Calculated properties

Crystal  Symmetry  System  Functional  Remark  Result  lab value
MnHgTe2  No. 166  spins tetrahedral  PBEsol  doubtful  energy relative to the ferromagnetically initialized state 80.58 meV per Mn atom  -
ZrNbSi2Sb2  P4mm  on the lattice of ZrNbSi2As2  WC  -  near-Fermi-level density of states (DOS, window half-width ≈ 0.2 eV) 0.238 states/eV per atom  -
MnMoF6  No. 194  -  PBEsol  -  formation energy -1.91 eV per atom  -
C6H4ClN3  No. 2  at 0.5 GPa  HSE06+D3(BJ)  -  calculated band-gap energy 3.70 eV  -
NaUO3  No. 221  -  PBEsol  -  formation energy -2.76 eV per atom  NaUO3 (Pnma): formation enthalpy -360 kcal/mol (298 K)
orthorhombic perovskite BaTiO3  -  +5.4% shear strain between [001] and [010]  PBEsol+D3(BJ)-ATM  doubtful  effective mass of electrons 0.58 m_e  unstrained BaTiO3 (phase not stated): electron mass 10 m_e (smallest effective mass, slightly oxygen-deficient)
SrSn2  No. 12  -  PET-OMAD-S (machine-learned potential)  -  mean atomic volume 32.1 Å3/atom  -
Pt2PdMn3  No. 156  -  LDA  not the ground state  near-Fermi-level density of states (DOS, window half-width ≈ 0.2 eV) 1.277 states/eV per atom; degree of spin polarisation around EF 22.24 %; maximum local spin moment 3.483 μB  -
PtIn2SnO6  No. 146  -  LDA  -  mean atomic volume 12.8 Å3/atom  -
SrMgYTaO6  No. 216  -  rMS-RPBEl  -  mh* (harmonic average over directions) 1.145 m_e  -
Ge3SiC  No. 46  -  vdW-DF3-opt1  doubtful: it includes the strain energy of another functional's geometry  formation energy 0.52 eV per atom  -
CeAs5  P21/m  -  PBEsol+SOC  -  calculated band-gap energy 0.00 eV  -
VFe4AlSi2  No. 166  R-3m order with 100% unlike pairs  PBEsol  -  calculated band-gap energy 0.26 eV  -
TiW6Al  No. 123  -  MACE-MPA-0 (machine-learned potential)  -  formation energy 0.00 eV per atom  -
In3Ga2As3Sb2  No. 119  -  PBEsol  -  mean atomic volume 28.4 Å3/atom  -
MnFe3Co3Pt  Pmm2  +0.8% biaxial strain in the (010) plane  r2SCAN  -  mean atomic volume 12.4 Å3/atom  -
CoNiAl2  No. 123  -  MACE-MPA-0 (machine-learned potential)  -  mean atomic volume 11.8 Å3/atom  -
Hf6CrSn2  No. 189  -  LDA  -  formation energy -0.29 eV per atom  -
Ba3NaMg4  No. 123  on the lattice of Ba3SrMg4  HSE12s  -  calculated band-gap energy 0.00 eV  -
GdScGa  No. 139  -  PBEsol  -  mean atomic volume 23.5 Å3/atom  -
PdNi2Si2  No. 139  at 4 GPa  r2SCAN  -  volumetric change -2.289 %  -
AgGaSe2  No. 156  -  r2SCAN  -  mean atomic volume 21.9 Å3/atom  AgGaSe2 (I-42d): volume 24.26 Å³/atom (diffraction)
LuAuP2  No. 129  -  PBEsol  -  near-Fermi-level density of states (DOS, window half-width ≈ 0.2 eV) 0.361 states/eV per atom  -
GeSnO3  R3m  -  r2SCAN  -  formation energy -1.48 eV per atom  -